crystal  symmetry  system  experiment  theory  remark  result
SrLu2S2H4  I4/mmm  +1% uniaxial strain along [100], other dimensions held  -  r²SCAN0  -  calculated band gap 2.1 eV
orthorhombic copper germanide  -  -1.5% axial strain in the [001] direction  -  PBEsol  -  density of states within about 0.2 eV of the Fermi level 0.267 states/eV per atom; energy relative to the unstrained cell 0.875 meV/atom; uniaxial stress, positive in tension -1.732 GPa
ordered ZnS<sub>0.2</sub>Te<sub>0.8</sub>  R3m  -  -  HSE03+SOC  -  calculated smallest direct gap 1.001 eV
Mg2CdO3  Immm  -  -  MACE-MPA-0 (machine-learned potential)  -  formation energy -2.2 eV/atom
CoHfNiTi  Amm2  -  -  HSE06  -  volume 15 Å³/atom
Mg<sub>5</sub>Sr  P6/mmm  -  -  PBEsol  -  density of states within about 0.2 eV of the Fermi level 0.576 states/eV per atom
Co2B  I4/mcm  -  ordered moment = 0.764 μB (for Co, saturation magnetization)  MS-B86bl  -  density of states within about 0.4 eV of the Fermi level 0.662 states/eV per atom; spin polarisation near the Fermi level -47.03 %; largest spin moment on one atom 1.316 μB
lutetium(III) sulfide  Pnma  -  Lu2S3 (R-3c): highest zone-centre phonon = 312 cm⁻¹ (doped, highest Raman peak)  PET-OMat-S+D3(BJ) (machine-learned potential)  without LO-TO splitting  highest zone-center phonon 357 cm-1
PbTiO3  P21/m  -  -  HSE06  -  calculated band gap 4.1 eV
ZrTiTe4  C2/m  +2.4% uniaxial strain along [100]  -  rev-vdW-DF2  -  density of states within about 0.2 eV of the Fermi level 0.415 states/eV per atom
Au<sub>2</sub>CsF<sub>8</sub>Rb  Imm2  -  -  HSE06  -  calculated band gap 4.9 eV
Mg4ZnGa  P4/mmm  -  -  LDA  doubtful  density of states within about 0.2 eV of the Fermi level 0.342 states/eV per atom